Compound; Symmetry; System; expt.; Method; Remark; Result
HfZr₂SiO₈; C2/m; -; -; SevenNet-0+D3(BJ) (machine-learned potential); -; "Hill-averaged shear modulus GH 88.24 GPa; Young's modulus (Voigt–Reuss–Hill average) 231.5 GPa; Poisson's ratio (Voigt–Reuss–Hill average) 0.312; speed of sound (longitudinal, polycrystalline) 7.229 km s⁻¹; vt (polycrystal) 3.781 km s⁻¹; Debye temperature from elastic wave velocities 556.4 K"
Pb₃ZrTi₂O₉; Pm; -; -; optB88-vdW; doubtful; mh* (harmonic average over directions) 0.539 m0
GaBP₂; P4̄m2; -; -; rSCAN; -; mh* (harmonic average over directions) 0.243 m0
hcp copper; -; P3̄m1 before relaxation; Cu (Fm-3m): volume = 11.81 Å³/atom (diffraction); GFN1-xTB (tight binding); -; volume per atom 14.0 Å³/atom
Ge₂CO₆; C222; keeping the Si₂CO₆ lattice; -; DFT (PBEsol); doubtful; mh* (harmonic average over directions) 2.829 m0
ordered In₀.₂₅Ga₀.₇₅P; P4̄3m; keeping the InGa₃As₄ lattice; -; DFT (PBE); -; "⟨dNN⟩ 2.525 angstrom; mean distance between the phosphorus site and the 4 closest atoms 2.540 angstrom"
hexagonal potassium bismuthide; P6₃/mmc; -; density = 2.98 g/cm³ (hexagonal, calculated (X-ray) density), a = 6.191 Å (Na3As type, low-temperature phase, below 673 K); DFT (PBEsol); -; "ρ_calc 3.070 g/cm3; ⟨dNN⟩ 3.569 angstrom; lattice parameter a 6.122 angstrom; length of lattice vector c 10.88 angstrom; mean distance between the bismuth site and the 11 closest atoms 3.791 angstrom"
BaAl₂ZrO₆; R32; 4 GPa; -; DFT (PBE); -; "lattice parameter a 5.364 angstrom; length of lattice vector c 13.18 angstrom; ρ_calc 5.743 g/cm3; ⟨dNN⟩ 2.002 angstrom; smallest first-neighbour distance of barium 2.499 angstrom; first-shell Ba bond distance (max.) 2.865 angstrom"
In₂GaAs₃; I4̄m2; (001) biaxial strain, ε = -2.4%; -; DFT-LDA; -; volume per atom 25.0 Å³/atom
face-centered cubic palladium; -; -; volume = 14.71 Å³/atom (diffraction); revTPSS; -; volume per atom 14.6 Å³/atom
BaFe2P2; I4/mmm; -; volume = 18.35 Å³/atom (diffraction); PET-OMat-S (machine-learned potential); -; volume per atom 18.1 Å³/atom
CuAsSe₂; I4̄2d; -; -; r2SCAN meta-GGA; doubtful: it includes the strain energy of another functional's geometry; relative energy E_rel (reference: R3m structure) 44.71 meV atom⁻¹
ordered Cs₀.₅Rb₀.₅PbCl₃; P4/mmm; -; -; DFT (PBEsol); -; volume per atom 35.1 Å³/atom
germanium diiodide; -; free-standing 2D crystal; -; HSE06 hybrid DFT; -; calculated energy band gap 2.77 eV
BeBrCl; Ima2; [001] axis strained uniaxially by +2%; -; HSE06@PBE; -; calculated energy band gap 7.01 eV
Co3S4; Fd-3m; -; -; DFT (PBE); -; mean density of states in a window of roughly ±0.4 eV centred on EF 0.665 states/eV per atom